Comparing methods with experiment: lattice constant a

WS2 (R3m). Calculations give 3.156 Å with PBE+D3(BJ). Experiment gives 3.162 Å (rhombohedral) and 3.16 Å (3R).

SrAu2O4 (I41/a). Calculations give 6.219 Å with r²SCAN, 6.177 Å with GGA-PBEsol, 6.3 Å with GGA-PBE and 6.093 Å with LDA. Measurements give 6.182 Å (diffraction) and 6.183 Å (powder X-ray diffraction).

B2 CdAu (Pm-3m). Calculations give 3.321 Å with GGA-PBEsol, 3.387 Å with GGA-PBE and 3.353 Å with r²SCAN. Measurements give 3.34 Å (CsCl type), 3.323 Å (β1 (B2), stable above 60-80 °C), 3.323 Å (high-temperature, CuZn structure) and 3.32 Å (diffraction).

NaSbF6 (Fm-3m). Calculations give 8.274 Å with r²SCAN and 8.416 Å with GGA-PBEsol. Experiment gives 8.203 Å and 8.201 Å (cubic, single crystal).

K3TeF (Pm-3m). Calculations give 5.256 Å with r²SCAN and 5.222 Å with GGA-PBEsol. Experiment gives 5.255 Å (powder X-ray diffraction).

elpasolite Rb2KScF6 (Fm-3m). Calculations give 9.001 Å with GGA-PBEsol and 9.029 Å with r²SCAN. In the lab it is 9.019 Å (300 K, diffraction).

antiperovskite Ba3SnO (Pm-3m). Calculations give 5.467 Å with r²SCAN and 5.417 Å with GGA-PBEsol. Measurements give 5.444 Å (single crystal, 295 K, single-crystal XRD) and 5.448 Å (antiperovskite).

DyRu2Si2 (I4/mmm). Calculations give 4.135 Å with GGA-PBEsol. Experiment gives 4.131 Å (diffraction).